## Sc3CoRuNi (I4/mmm)
mBEEF results
formation energy: -0.52 eV/atom

## CsK2P (Fm-3m)
DFT-PBEsol results
remark: doubtful
ε(0): 24.8

## CdMg3Te4 (P-43m)
DFT-HSE06 results
calculated energy band gap: 2.72 eV
experiment: CdMg3Te4 (alloy, F-43m): band gap 2.8 eV (film)

## zinc-blende GaN (F-43m), +2.4% biaxial strain in the (110) plane
PBEsol+D3(BJ) results
atomic volume: 11.6 A^3/atom
experiment: unstrained GaN (P63mc): volume 11.52 Å³/atom (diffraction)

## Au2CaGa3 (P6/mmm)
optB88-vdW results
density of states within about 0.2 eV of the Fermi energy: 0.315 states/eV per atom

## CrGe2 (P6222)
DFT-HSE06 results
effective mass of electrons: 1.21 m₀

## ZrGeO4 (zirconium germanate) (Cmmm)
SG4 results
speed of sound (shear waves, polycrystal): 4.340 km/s
θD^el: 645.8 K

## ScSnTe (P4/nmm), at 2 GPa
DFT-PBEsol results
density of states within about 0.2 eV of the Fermi energy: 0.490 states/eV per atom

## Y3GaAlN5 (I4mm)
PET-OMat-S (machine-learned potential) results
remark: without LO-TO splitting
maximum zone-center phonon frequency (no LO-TO splitting): 661 cm-1

## CaMoO4 (calcium molybdate) (P2/c)
DFT-r2SCAN results
atomic volume: 12.8 A^3/atom
experiment: CaMoO4 (I41/a): volume 12.98 Å³/atom (diffraction)

## Sr4AsBiO (I4mm)
MACE-MPA-0+D3(BJ) (machine-learned potential) results
B0: 44 GPa

## HfPtS3Se3Sn (P1)
vdW-DF-cx results
hole eff. mass (directional harmonic avg.): 0.514 m₀